First-principles data

According to r2SCAN+U+rVV10, Ba6Fe7O16Cl in I-42d has a maximum on-site magnetic moment of 3.70 Bohr magnetons, a saturation magnetic polarisation Js of 0.10 T and an energy change from FM to the most stable non-FM ordering of -246 meV per magnetic atom.
At the DFT-HSE06 level, Ag1 Br3 Ge1 H3 P1 in No. 9 shows a total magnetic moment per atom of 0.00 μB per atom.
At the HSE06+D3 level, As2 Cs4 Mg3 S2 in No. 3 shows a formation energy from the elements of -1.01 eV/atom.
According to r2SCAN+rVV10, SnWO4 in Pnna has a total magnetic moment per atom of 0.00 μB per atom.
At the r2SCAN+D4 level, B1 Li1 in No. 166 shows a formation energy from the elements of -0.19 eV/atom.
At the DFT-r2SCAN level, LaN in F-43m shows a crystallographic density Dx of 5.78 g/cm^3, an energy above the lowest-energy combination of other phases of 92 meV atom⁻¹ and an atomization energy per atom of 5.80 eV/atom. As measured, LaN (Fm-3m) has a cohesive energy of 1205 kJ/mol (heats of formation). As measured, LaN (cubic, Fm-3m) has a density of 6.9 g/cm³ (theoretical).
At the DFT-r2SCAN level, La6Zn2O6Te2Se3 in Imm2 shows a cell volume per atom of 22.0 A^3/atom.
At the r2SCAN+U+rVV10 level, the monoclinic CuO (111) surface shows an ionization potential (IP) of 5.70 eV. In the lab, CuO (monoclinic, C2/c) shows an ionisation energy of 5.42 eV.
According to DFT-r2SCAN, Sc4 Te5 in No. 87 (face: (0 0 1)) has a relative area of the {001} form in the equilibrium morphology of 39 %.
At the HSEsol level, Ba3 O4 Pt1 in No. 35 shows a formation energy from the elements of -2.21 eV/atom.
According to r2SCAN+rVV10, the Er1 S3 Tl1 Zn1 (0001) surface in No. 166 (remark: 4f levels left out) has a χ (semilocal DFT) of 2.45 eV and a semilocal ionisation potential IP = E_vac − EV of 4.05 eV.
According to DFT-r2SCAN, Fe2 Pd1 in No. 227 has an average formation energy E_f for a vacancy set of 1.21 eV.
According to r2SCAN+rVV10, Hf5 Te2 Tl2 in No. 139 has a formation energy from the elements of -0.34 eV/atom.
According to DFT-r2SCAN, BiIn3O6 in Ia-3 has a hydrogenic donor binding energy of 49.9 meV, an effective donor Bohr radius aD of 7.4 Å and an effective static dielectric constant seen by a point charge of 19.7.
At the r2SCAN+rVV10 level, Cs1 Hf8 Nb8 Sb9 Si16 Te7 in No. 99 shows an elongation of the Wulff shape of 1, a degree of flatness of the equilibrium particle shape of 6.93, a Wulff area fraction of the main facet family of 76 %, a weighted surface energy γ̄ (Wulff shape) of 0.42 J/m^2, a formation energy at a particle size of 5 nm of -0.486 eV/atom and an equilibrium crystal shape (ECS) sphericity Ψ of 0.54.
At the HSE06 (on a learned potential's structures, which DFT didn't relax again where its forces were small, with any size correction from that potential's own relaxations, and in HSE06's lattice) level, O4 Ti1 V2 in No. 227 shows a HSE06 migration energy for three-dimensional vacancy-mediated O diffusion of 1.86 eV.
At the r2SCAN+rVV10 level, the H2 O8 P2 Si1 (001) surface in No. 1 shows a surface energy of 0.31 J/m^2.
According to DFT-r2SCAN, Na2 Ni1 O4 Zn1 in No. 10 has a crystallographic density Dx of 4.84 g/cm^3, an energy above the lowest-energy combination of other phases of 41 meV atom⁻¹ and an atomization energy per atom of 3.88 eV/atom.
At the r2SCAN+rVV10 level, Cd1 I5 Zn2 in No. 12 shows a compression modulus of 14 GPa.
At the DFT (LDA) level, Nb4 S9 Ti1 in No. 194 shows a compression modulus of 66 GPa.
According to DFT-r2SCAN, Fe2AlB2 in Pbam has a maximum on-site magnetic moment of 1.58 Bohr magnetons, a saturation magnetic polarisation Js of 0.78 T, an abs(P(EF)) of 71 % and an energy change from FM to the most stable non-FM ordering of 15 meV per magnetic atom. In the lab, Fe2AlB2 (Cmmm) shows an ordered moment of 1.19 μB (powder, for Fe, 2 K, saturation magnetization per Fe atom). In the lab, FeAl0.5B (alloy, Cmmm) shows a saturation moment per atom of 0.476 μB (2 K, SQUID saturation magnetization).
At the DFT-r2SCAN level, the Nd6 O7 Se2 (001) surface in No. 10 shows a surface energy of 0.74 J/m^2.
According to DFT-HSE06, O8 Ti3 Zn2 in No. 186 has a cell volume per atom of 10.9 A^3/atom.
At the r2SCAN, quasi-harmonic to first order level, N6 Ta5 in No. 182 shows a r2SCAN-calculated average linear thermal expansivity at room temperature of 5.5 ppm/°C, a mean αL (r²SCAN, 300–1000 K) of 6.7 ppm/°C, a r2SCAN-calculated mean Grüneisen constant at room temperature of 1.79 and a thermal pressure coefficient αK_T at room temperature calculated with r²SCAN of 5.02 MPa/K.